DFT-r2SCAN run on ZrRh [Cmcm] finished: formation enthalpy = -0.9 eV per atom
DFT-r2SCAN run on BeNaAs [P6₃/mmc, no. 194] finished: formation enthalpy = -0.5 eV per atom
DFT-r2SCAN run on Ag₆YF₁₂ [R-3, no. 148] finished: formation enthalpy = -1.9 eV per atom
r2SCAN+rVV10 run on CdDy₂Te₄ [Fd-3m, no. 227] finished: formation enthalpy = -1.3 eV per atom
DFT-r2SCAN run on MgB₄ [Pnma, no. 62] finished: formation enthalpy = -0.2 eV per atom [measured: formation enthalpy = -71.93 kJ/mol, or -0.1491 eV/atom (calorimetry)]
DFT-r2SCAN run on CrBa₃N₃ [P6₃/m, no. 176] finished: formation enthalpy = -0.9 eV per atom
r2SCAN+rVV10 run on VP2S6 [P1] finished: formation enthalpy = -0.5 eV per atom
DFT-r2SCAN run on CuY₂KS₄ [Cmcm, no. 63] finished: formation enthalpy = -1.9 eV per atom
r2SCAN+rVV10 run on EuIBr [Pnma, no. 62] finished: formation enthalpy = -2.1 eV per atom
DFT-r2SCAN run on ordered Hf₀.₅Zr₀.₅C [R-3m, no. 166] finished: formation enthalpy = -1.0 eV per atom